Simulation summary

Ag2Cu2PF (P4mm, no. 99), at 15 GPa / LDA / cell parameter a 3.626 Å / c lattice constant 5.589 Å / density 8.877 g/cm³ / average nearest-neighbour interatomic distance 2.260 Å / minimum distance from F to its nearest neighbors 2.229 Å / maximum first-shell bond length around fluorine 2.323 Å
ordered BaZr0.5Ti0.5O3 (Pmm2, no. 25), at 9 GPa / PBEsol / cell parameter a 4.039 Å / unit-cell parameter b 7.993 Å / c lattice constant 4.068 Å / density 6.446 g/cm³ / average nearest-neighbour interatomic distance 2.117 Å / minimum distance from Ba to its nearest neighbors 2.778 Å
Co4B3 (C2/c, no. 15), at 2.5 GPa / PBEsol / cell parameter a 6.227 Å / unit-cell parameter b 4.833 Å / c lattice constant 7.540 Å / density 7.989 g/cm³ / average nearest-neighbour interatomic distance 1.940 Å / minimum distance from Co to its nearest neighbors 1.972 Å
Ru7Pt3 (Amm2, no. 38), -1.2% uniaxial strain along [001] / PBEsol / cell parameter a 4.327 Å / unit-cell parameter b 2.727 Å / c lattice constant 23.29 Å / density 15.62 g/cm³ / average nearest-neighbour interatomic distance 2.652 Å / minimum distance from Pt to its nearest neighbors 2.659 Å
InGaSe2 (I222) / PBEsol / cell parameter a 6.478 Å / unit-cell parameter b 7.738 Å / c lattice constant 7.798 Å / density 5.821 g/cm³ / average nearest-neighbour interatomic distance 2.659 Å / minimum distance from Ga to its nearest neighbors 2.443 Å
Ba2OI2 (Cmmm, no. 65), -2% uniaxial strain along [010] / PBE / cell parameter a 6.248 Å / unit-cell parameter b 14.70 Å / c lattice constant 3.897 Å / density 5.053 g/cm³ / average nearest-neighbour interatomic distance 3.067 Å / minimum distance from Ba to its nearest neighbors 2.621 Å
NbH (I4/mmm), +0.75% biaxial strain in the (001) plane / r2SCAN / cell parameter a 3.232 Å / c lattice constant 3.886 Å / density 7.685 g/cm³ / average nearest-neighbour interatomic distance 1.943 Å / minimum distance from H to its nearest neighbors 1.943 Å / maximum first-shell bond length around hydrogen 1.943 Å [experiment: unstrained NbH (phase not stated): density = 7.6 g/cm³]
GaAl6As7 (R3m, no. 160) / PBE / cell parameter a 4.056 Å / c lattice constant 69.50 Å / density 3.804 g/cm³ / average nearest-neighbour interatomic distance 2.482 Å
BaZrGe2 (Pmn21, no. 31), +2% uniaxial strain along [010] / LDA / cell parameter a 3.852 Å / unit-cell parameter b 8.839 Å / c lattice constant 5.469 Å / density 6.668 g/cm³ / average nearest-neighbour interatomic distance 2.759 Å / minimum distance from Ge to its nearest neighbors 2.590 Å
Mn6AgZnN2 (P4/mmm, no. 123), +3% uniaxial strain along [110] / LDA / cell parameter a 3.757 Å / c lattice constant 7.504 Å / density 8.330 g/cm³ / average nearest-neighbour interatomic distance 2.017 Å / minimum distance from Mn to its nearest neighbors 1.861 Å / maximum first-shell bond length around manganese 1.891 Å
HfTa3C2N2 (P3m1, no. 156) / PBE / cell parameter a 3.085 Å / c lattice constant 11.36 Å / density 13.71 g/cm³ / average nearest-neighbour interatomic distance 2.266 Å
LiCuFeF6 (P42nm, no. 102) / PBE+U / cell parameter a 4.660 Å / c lattice constant 9.455 Å
Cs2PbSnI6 (P4/m), -1% biaxial strain in the (001) plane / PBEsol / cell parameter a 8.474 Å / c lattice constant 6.348 Å / density 4.929 g/cm³ / average nearest-neighbour interatomic distance 3.257 Å / minimum distance from Cs to its nearest neighbors 3.849 Å / maximum first-shell bond length around cesium 4.237 Å
HfZr2O6 (P-3m1, no. 164) / r2SCAN / cell parameter a 3.587 Å / c lattice constant 8.786 Å / density 7.752 g/cm³ / average nearest-neighbour interatomic distance 2.187 Å
TaNi2 (I4/mmm), at 15 GPa / PBEsol / cell parameter a 3.073 Å / c lattice constant 7.669 Å / density 13.68 g/cm³ / average nearest-neighbour interatomic distance 2.516 Å / minimum distance from Ta to its nearest neighbors 2.526 Å / maximum first-shell bond length around tantalum 2.546 Å [experiment: TaNi2 (I4/mmm) at ambient pressure: a = 3.154, c = 7.905 Å (diffraction)]
RbGaO2 (Fd-3m) / PBEsol / cell parameter a 8.361 Å / density 4.255 g/cm³ / average nearest-neighbour interatomic distance 2.224 Å / minimum distance from Rb to its nearest neighbors 3.466 Å / maximum first-shell bond length around rubidium 3.620 Å
Ta3Ni3GeSi2 (P-62m, no. 189), at 12 GPa / PBEsol / cell parameter a 6.065 Å / c lattice constant 3.641 Å / density 12.14 g/cm³ / average nearest-neighbour interatomic distance 2.398 Å / average of the 15 shortest interatomic distances from the Ta site 2.819 Å
TaRe2S5Se, sheet, -1.2% uniaxial strain in its plane, at right angles to a shortest lattice vector / PBE / cell parameter a 3.235 Å / unit-cell parameter b 16.79 Å / average nearest-neighbour interatomic distance 2.413 Å / thickness d from the bottommost to the topmost atom 3.286 Å / minimum distance from Se to its nearest neighbors 2.539 Å / maximum first-shell bond length around selenium 2.542 Å
BaGa2As2 (P21/c, no. 14), -1.2% biaxial strain in the (001) plane / PBE / cell parameter a 7.534 Å / unit-cell parameter b 10.00 Å / c lattice constant 7.780 Å / density 5.344 g/cm³ / average nearest-neighbour interatomic distance 2.694 Å / minimum distance from As to its nearest neighbors 2.546 Å [experiment: BaGa2As2 (P21/c): a = 7.495 Å (single crystal, single-crystal X-ray diffraction, on the paper's own axes); unstrained BaGa2As2 (phase not stated): density = 5.53 g/cm³ (200 K, calculated from X-ray cell)]
HfPtS4 (P2/m, no. 10) / PBE+D3(BJ) / cell parameter a 5.633 Å / unit-cell parameter b 3.589 Å / c lattice constant 5.862 Å / density 7.035 g/cm³ / average nearest-neighbour interatomic distance 2.441 Å / β (conventional cell) 92.28 degrees
W4TiN5 (I4/m), at 3 GPa / PBEsol / cell parameter a 6.785 Å / c lattice constant 4.324 Å / density 14.23 g/cm³ / average nearest-neighbour interatomic distance 2.087 Å / average of the 6 shortest interatomic distances from the Ti site 2.097 Å
HfCu (Pm-3m, no. 221) / PBEsol / cell parameter a 3.200 Å / density 12.26 g/cm³ / average nearest-neighbour interatomic distance 2.771 Å
PbGeSe3 (P3m1, no. 156), -1.5% biaxial strain in the (0001) plane / rVV10 / cell parameter a 3.942 Å / c lattice constant 9.616 Å / density 6.632 g/cm³ / average nearest-neighbour interatomic distance 2.774 Å / minimum distance from Se to its nearest neighbors 2.698 Å / maximum first-shell bond length around selenium 2.843 Å
matlockite (PbFCl) (P4/nmm) / PBEsol / cell parameter a 4.061 Å / c lattice constant 7.185 Å / density 7.332 g/cm³ / average nearest-neighbour interatomic distance 2.698 Å / minimum distance from Cl to its nearest neighbors 3.056 Å / maximum first-shell bond length around chlorine 3.565 Å [experiment: a = 4.106, c = 7.23 Å (matlockite), density = 7.16 g/cm³ (matlockite, calculated from measured cell, X-ray cell)]
Cu2AuSn (F-43m) / PBEsol / cell parameter a 6.310 Å / density 11.70 g/cm³ / average nearest-neighbour interatomic distance 2.732 Å
Nd5Mn2B2C5 (Cmmm) / PBE / cell parameter a 8.109 Å / unit-cell parameter b 15.35 Å / c lattice constant 3.586 Å
In3GaAs3Sb (Amm2) / PBEsol / cell parameter a 4.310 Å / unit-cell parameter b 8.629 Å / c lattice constant 12.20 Å / density 5.566 g/cm³ / average nearest-neighbour interatomic distance 2.603 Å
ScInAl2O6 (R3, no. 146), -3% biaxial strain in the (0001) plane / PBEsol / cell parameter a 4.957 Å / c lattice constant 13.58 Å / density 5.342 g/cm³ / average nearest-neighbour interatomic distance 1.895 Å / minimum distance from O to its nearest neighbors 1.855 Å / maximum first-shell bond length around oxygen 2.256 Å
ordered MnTe0.5Se0.5 (R-3m, no. 166) / PBEsol / cell parameter a 3.858 Å / c lattice constant 18.96 Å / density 6.449 g/cm³ / average nearest-neighbour interatomic distance 2.683 Å
wurtzite zinc monoxide, -2% uniaxial strain along [1-100] / LDA / cell parameter a 3.147 Å / c lattice constant 5.179 Å / density 5.996 g/cm³ / average nearest-neighbour interatomic distance 1.940 Å / minimum distance from O to its nearest neighbors 1.940 Å / maximum first-shell bond length around oxygen 1.946 Å [experiment: unstrained ZnO (P63mc): a = 3.25, c = 5.21 Å, density = 5.6 g/cm³ (pigment)]
AuCuSn2 (P-3m1, no. 164), -0.75% uniaxial strain along [1-100] / PBE / cell parameter a 4.285 Å / c lattice constant 5.350 Å / density 9.655 g/cm³ / average nearest-neighbour interatomic distance 2.718 Å / minimum distance from Sn to its nearest neighbors 2.761 Å / maximum first-shell bond length around tin 2.879 Å [experiment: unstrained AuCuSn2 (P-3m1): a = 4.26, c = 5.269 Å (single crystal, X-ray diffraction)]
ordered Ta0.5Nb0.5NiAl2 (Cm, no. 8), +2.25% biaxial strain in the (001) plane / PBEsol / cell parameter a 9.128 Å / unit-cell parameter b 3.849 Å / c lattice constant 7.369 Å / density 7.088 g/cm³ / average nearest-neighbour interatomic distance 2.629 Å / minimum distance from Ni to its nearest neighbors 2.604 Å